DFT results

Task: estimate the r²SCAN result for YVO4 (I41/amd).
Answer: elastic stiffness coefficient c44 49.98 GPa, Poisson's ratio from the Hill-averaged bulk and shear moduli 0.332, longitudinal sound speed in the polycrystalline material 7.076 km s⁻¹, transverse acoustic velocity vT in polycrystalline form 3.552 km s⁻¹ and Debye temperature from elastic constants 500.1 K
In experiments on it, the C44 is 48.2 GPa (zircon, 300 K, ultrasonic). In experiments on YVO4 (I41/amd), the Poisson's ratio is 0.33 (single crystal, Nd-doped).

Task: estimate the PET-OMat-S (machine-learned potential) result for LaInTe (P4/nmm).
Answer: elastic stiffness coefficient c44 17.75 GPa, Poisson's ratio from the Hill-averaged bulk and shear moduli 0.299, longitudinal sound speed in the polycrystalline material 3.163 km s⁻¹, transverse acoustic velocity vT in polycrystalline form 1.693 km s⁻¹ and Debye temperature from elastic constants 178.4 K

Task: estimate the EAM (force field) result for Ta₃W₂Ti (P3m1).
Answer: elastic stiffness coefficient c44 72.80 GPa, Poisson's ratio from the Hill-averaged bulk and shear moduli 0.316, longitudinal sound speed in the polycrystalline material 4.489 km s⁻¹, transverse acoustic velocity vT in polycrystalline form 2.330 km s⁻¹ and Debye temperature from elastic constants 300.9 K

Q: What does PET-MAD-S 1.6 (machine-learned potential) give for SrPb2Bi (P4/mmm)?
A: The elastic stiffness coefficient c44 is 15.60 GPa, the Poisson's ratio from the Hill-averaged bulk and shear moduli is 0.339, the longitudinal sound speed in the polycrystalline material is 2.497 km s⁻¹, the transverse acoustic velocity vT in polycrystalline form is 1.231 km s⁻¹ and the Debye temperature from elastic constants is 129.7 K.